## NiAs-type NbS [P63/mmc], +2% biaxial strain in the (0001) plane
DFT (r2SCAN) results
unit-cell edge length a: 3.361 Å
c-axis length: 6.528 Å
mass density: 6.500 g/cm³
mean NN distance: 2.535 Å
shortest center-to-vertex distance in the Nb coordination polyhedron: 2.535 Å
longest center-to-vertex distance in the Nb coordination polyhedron: 2.535 Å
experimental value: unstrained NbS (NiAs type, P63/mmc): a = 3.32, c = 6.46 Å (298 K)

## TaPt3 [Pmmn], -2% biaxial strain in the (001) plane
DFT (r2SCAN) results
unit-cell edge length a: 4.498 Å
cell parameter along the b axis: 5.460 Å
c-axis length: 4.990 Å
mass density: 20.76 g/cm³
mean NN distance: 2.728 Å
shortest center-to-vertex distance in the Pt coordination polyhedron: 2.725 Å
experimental value: TaPt3 (Pmmn): a = 4.56, b = 5.538, c = 4.874 Å (diffraction, on the paper's own axes)

## W2GeSi3 [Amm2], -1% uniaxial deformation along [100]
DFT (PBE) results
unit-cell edge length a: 4.561 Å
cell parameter along the b axis: 4.616 Å
c-axis length: 7.987 Å
mass density: 10.36 g/cm³
mean NN distance: 2.622 Å
shortest center-to-vertex distance in the W coordination polyhedron: 2.616 Å

## MoW2O9 [Cmmm], (001) in-plane biaxial strain of +2.25%
DFT (PBE) results
unit-cell edge length a: 7.627 Å
cell parameter along the b axis: 13.18 Å
c-axis length: 3.819 Å
mass density: 5.255 g/cm³
mean NN distance: 1.930 Å
shortest center-to-vertex distance in the Mo coordination polyhedron: 1.910 Å